DFT results

Formula	Space group	System	experimental value	Method	Remark	Result
spinel CdIn₂O₄	-	neutral indium on the cadmium site, 28-atom cell, chemical potentials of the pure elements	-	PET-OMat-S (machine-learned potential)	-	defect formation energy -0.32 eV
GaSb	-	(100) film, about 11 Å thick, with Bi for the outermost Sb	-	vdW-DF-cx	-	density of states within about 0.2 eV of the Fermi level 0.334 states/eV per atom
ordered Ba₀.₇₅Sr₀.₂₅FI	I4mm, No. 107	-	-	GGA-PBE	doubtful	hole mass (harmonic mean over directions) 1.073 m_e
BiNaS₂	R3̄m, No. 166	-	-	GGA-PBE	-	volume 24.4 Å³/atom
(112̄0) AlAs₃GaIn surface	P3m1, No. 156	8.2 Å slab	-	HSE06@PBE	-	computed band gap 1.78 eV
Si₆TaVW	I4mm, No. 107	-	-	MACE-MPA-0 (machine-learned potential)	-	elastic constant C44 147.8 GPa; Poisson's ratio (Hill average) 0.242; longitudinal speed of sound in a polycrystal 7.219 km/s; transverse speed of sound in a polycrystal 4.211 km/s; elastic Debye temperature 582.7 K
InBSb2	P-4m2	Sn substituting for In, 1 in 8	-	PET-OMat-S (machine-learned potential)	-	substitution energy 0.39 eV
C₂SiW	P6₃mc, No. 186	-	-	PET-OMAD-S (machine-learned potential)	-	bulk modulus 225 GPa
stishovite (SiO2)	P42/mnm	(001) surface, 12.1 Å film	bulk SiO2 (P42/mnm): optical gap 8.75 eV (single crystal, 290 K, optical absorption threshold)	HSE	-	computed smallest direct gap 4.434 eV
GaInMgO₄	R3m, No. 160	-	-	HSE06@PBE	-	computed widest gap near the Fermi level 3.617 eV; computed gap between filled and empty levels 3.617 eV
(112̄0) GaInNSb surface	R3m, No. 160	9.7 Å slab	-	PBEsol+D3(BJ)	doubtful: it includes the strain energy of another functional's geometry	surface energy 0.62 J/m2
NiCoO2	R-3m	(11-20) surface, 5.6 Å film	-	GGA-PBE	doubtful: it includes the strain energy of another functional's geometry	surface energy 1.34 J/m2
(112̄0) ordered InP₀.₅As₀.₅ surface	R3̄m, No. 166	9.8 Å slab	-	GGA-PBEsol	-	work function 4.58 eV
Sc3In2N5	C2/m	(110) surface, 9.1 Å film	-	GGA-PBEsol	-	electron affinity 3.29 eV
O₄PbSn₃	Amm2, No. 38	-	-	HSEsol	-	computed smallest direct gap 2.316 eV
(100) ordered Sn₀.₂Ge₀.₈ surface	C2/m, No. 12	slab thickness 18.2 Å, H-passivated	-	r²SCAN	-	electron affinity 4.16 eV